[PBEsol] NiAs-type CrTe [P63/mmc], (10-10) surface, 10.5 Å film: specific surface energy = 0.60 J/m²
[GFN1-xTB (tight binding)] GeSi9C4 [Cm], neutral C vacancy (site 1 of 4), 42-atom cell: density of states within about 0.4 eV of the Fermi energy = 0.169 states/eV per atom
[PBE] orthorhombic HfVSi4 [Amm2, orthorhombic]: atomic volume = 14.8 A^3/atom
[PBE] Al5P3As2 [Imm2]: calculated minimum direct energy gap = 1.474 eV
[PET-OMat-S (machine-learned potential)] orthorhombic PdAuSn8 (010) surface [C222, orthorhombic], 11.6 Å film: specific surface energy = 0.30 J/m²
[PBEsol] hcp Cd (0001) surface [P6_3/mmc, hexagonal], 10.6 Å film (remark: doubtful: the k-mesh, or the interpolation on it, may be too coarse): work function = 3.99 eV [lab value: Cd (hexagonal close-packed, P63/mmc): work function = 4.07 eV (photoelectric)]
[PBE] monoclinic ordered Cd0.75Hg0.25S0.5Se0.5 [Cm, monoclinic]: minimum nearest-neighbour distance = 2.585 Å
[PBEsol] monoclinic ordered Al0.5In0.5P0.5As0.5 [Cm, monoclinic] (remark: doubtful: it includes the strain energy of another functional's geometry): mixing energy relative to Al2PAs and In2PAs in the Cm structure = 0.633 meV/atom
[PET-OMAD-S (machine-learned potential)] pyrite CuS2 (001) surface, 11.4 Å film: specific surface energy = 0.27 J/m²
[PBEsol] trigonal PbSi5C6 [P3m1, trigonal], neutral silicon antisite on the carbon site (Si_C) (site 2 of 6), 36-atom cell, from the pure elements: formation energy E_f = 2.74 eV
[PBEsol] zincblende Sn0.5Ge0.5 (110) surface, 8.6 Å film, hydrogen-capped: E_vac − E_CBM = 3.78 eV
[PBE0] rhombohedral ordered CdIn0.5Ga1.5O4 [R-3m, rhombohedral]: calculated widest DOS gap near the Fermi level EF = 3.507 eV, calculated HOMO-LUMO energy gap ΔEHL = 3.507 eV
[PBE] HfNbO4 [Pmmn]: atomic volume = 11.1 A^3/atom
[r2SCAN] Ba2HfZrO6 [P4/mmm], Ca substituting for Ba, 1 in 6 (remark: doubtful: the cells may differ in a second way, such as a distortion that only some of them made, so their differences needn't come from the stated change): average distance from the impurity site to the 12 nearest atoms = 2.928 Å
[r2SCAN] Ge2InSbTe5 [P3m1], neutral Ge vacancy (site 2 of 2), 36-atom cell, from the pure elements (remark: doubtful: it includes the strain energy of another functional's geometry): formation energy E_f = 0.49 eV
[r2SCAN+D3(BJ)] cubic SbNa3 [Fm-3m], (110) surface, 10.7 Å film: calculated bandgap energy = 0.68 eV [lab value: SbNa3 (hexagonal, Na3As type, P63/mmc): band gap = 1.1 eV (n-type)]
[PBE] tetragonal In5AlN6 [P-4m2, tetragonal], substitutional carbon impurity at the nitrogen site (C_N) (site 3 of 3), 8.33% C (remark: doubtful: the moment doesn't fit the electron count, so bands are partly filled on this k-mesh): total spin magnetic moment of the cell = 0.710 Bohr magnetons, largest atomic spin magnetic moment = 0.274 Bohr magnetons
[PET-MAD-S 1.6 (machine-learned potential)] orthorhombic YSc4GaN6 [Cmmm, orthorhombic]: atomic volume = 11.7 A^3/atom
[r2SCAN] monoclinic BaPbSO5 [Cm, monoclinic]: atomic volume = 16.7 A^3/atom
[RPBE] tetragonal Ti4CN (100) surface [I-4m2, tetragonal], 8.3 Å film (remark: doubtful: it includes the strain energy of another functional's geometry): specific surface energy = 1.59 J/m²
[LDA] cubic LiMg2Ga [Fm-3m, cubic]: cell length a = 6.528 Å, theoretical density = 2.991 g/cm^3, average nearest-neighbor distance ⟨dNN⟩ = 2.827 Å, minimum nearest-neighbour distance = 2.827 Å [lab value: a = 6.569 Å (diffraction)]
[HSEsol] orthorhombic TiWO5 (100) surface [Pmn2_1, orthorhombic], 5.7 Å film: E_vac − E_CBM = 5.10 eV
[PBEsol] cubic Ag3CuI4 [P-43m, cubic]: atomic volume = 31.5 A^3/atom
[PBE] body-centered cubic Ta: bulk elastic modulus = 197 GPa [lab value: bulk modulus = 197 GPa (polycrystal, 293 K)]
[PBEsol] chalcopyrite LiInSe2 (110) surface, 4.2 Å film: ionization energy = 5.99 eV
[r2SCAN] Ba2Sr2Mg2P3Cl3 [Cm]: directional harmonic mean hole mass ⟨1/mh*⟩⁻¹ = 0.748 m_0
[HSE06] Cs6OCl4 [R-3c]: calculated widest DOS gap near the Fermi level EF = 3.438 eV, calculated HOMO-LUMO energy gap ΔEHL = 3.438 eV
[r2SCAN] rhombohedral MgGeN2 (11-20) surface [R3m, rhombohedral], 9.6 Å film: ionization energy = 5.04 eV
[PBE+D3(BJ)] monoclinic FeCoO4 [P2/m, monoclinic], isolated sheet, 2 layers: work function = 7.48 eV
[r2SCAN] tetragonal ordered Sc0.5Al0.5N (110) surface [P4/mmm, tetragonal], 6.4 Å film: E_vac − E_CBM = 1.98 eV
[PBEsol] rhombohedral ordered MgIn0.5Ga1.5O4 [R-3m, rhombohedral]: cell length a = 5.976 Å, cell parameter along the c axis = 15.00 Å
[LDA] orthorhombic Pd2Pt4Ge3 (010) surface [Amm2, orthorhombic], 17.4 Å film: density of states within about 0.2 eV of the Fermi energy = 0.273 states/eV per atom